{"compound": "MgZnO2", "space_group": "P4/mmm", "system": "at 5 GPa", "expt.": "MgZnO2 (alloy, P63mc): band gap = 4.5 eV (film)", "method": "LDA", "calculated minimum vertical band gap [eV]": 3.111}
{"compound": "PF3", "space_group": "Ama2", "system": "at 1 GPa", "method": "rVV10", "calculated minimum vertical band gap [eV]": 5.644}
{"compound": "GaNa2LuS4", "space_group": "I-4", "method": "DD-RSH-CAM", "calculated minimum vertical band gap [eV]": 5.458}
{"compound": "Li2TlPO4", "space_group": "I-42m", "method": "TASK", "calculated minimum vertical band gap [eV]": 5.404}
{"compound": "Mg4SeTe3", "space_group": "I-42m", "system": "-1.6% biaxial strain in the (001) plane", "method": "evGW@r²SCAN", "calculated minimum vertical band gap [eV]": 4.024}
{"compound": "Cd5S2Se3", "space_group": "I-4m2", "method": "LDA", "calculated minimum vertical band gap [eV]": 0.521}
{"compound": "Pb3Ba4O10", "space_group": "I4/mmm", "method": "HSE", "calculated minimum vertical band gap [eV]": 1.270}
{"compound": "InSbS3", "space_group": "C2/m", "system": "+1% biaxial strain in the (100) plane, other dimensions held", "method": "HSE06+D3(BJ)", "calculated minimum vertical band gap [eV]": 1.835, "strain energy [meV atom⁻¹]": 1.931, "average of the two in-plane principal stresses (tension taken as positive) [GPa]": 1.299}
{"compound": "half-Heusler NbRuSb", "space_group": "F-43m", "system": "-2.4% biaxial strain in the (001) plane", "method": "WC", "calculated minimum vertical band gap [eV]": 1.300}
{"compound": "KHS", "space_group": "P21/m", "method": "HSE", "calculated minimum vertical band gap [eV]": 4.419}
{"compound": "AlSiTe3", "space_group": "C2/m", "system": "+1.5% biaxial strain in the (001) plane, other dimensions held", "method": "r²SCAN0", "calculated minimum vertical band gap [eV]": 2.643}
{"compound": "Sn2Ca4SeS7", "space_group": "Pm", "method": "r²SCAN", "calculated minimum vertical band gap [eV]": 1.113}